Calculated properties

compound	space group	case	theory	volume [Å³ per atom]	expt.
CuNiTe4	P-3m1	NM calculation	r2SCAN+rVV10	22.7	-
BiMgSbO6	P321	-	r2SCAN+rVV10	12.0	-
Zn15Ge	P-6m2	-	r2SCAN+rVV10	14.6	-
Li2Ca9BiNi4Si8O32	P1	-	r²SCAN	12.5	-
Rb2Sb3	Fmmm	-	r2SCAN+rVV10	41.5	-
CdZnAlAsSe2	P2	-	r²SCAN	24.7	-
MgFe17Zn8	P4/m	-	r²SCAN	12.6	-
YScN2	R-3m	-	r²SCAN	13.0	-
TmV31C31H	C2/m	-	r²SCAN	9.1	-
Li2ScGe2	I4/mmm	-	r²SCAN	17.1	-
MgGe28MoTe6Se24	P1	-	r²SCAN	24.7	-
Sr2La2Se5	P-3m1	-	r2SCAN+rVV10	31.8	-
RaBON	R3c	-	r2SCAN+D4	16.5	-
ScNbN2	P63/mmc	-	r²SCAN	10.8	-
selenious anhydride	Pmc21	-	r²SCAN	14.8	SeO2 (P42/mbc): volume 14.58 Å³/atom (139 K, diffraction)
metallic rhodium	P63/mmc	-	r²SCAN	13.7	Rh (Fm-3m): volume 13.75 Å³/atom (diffraction)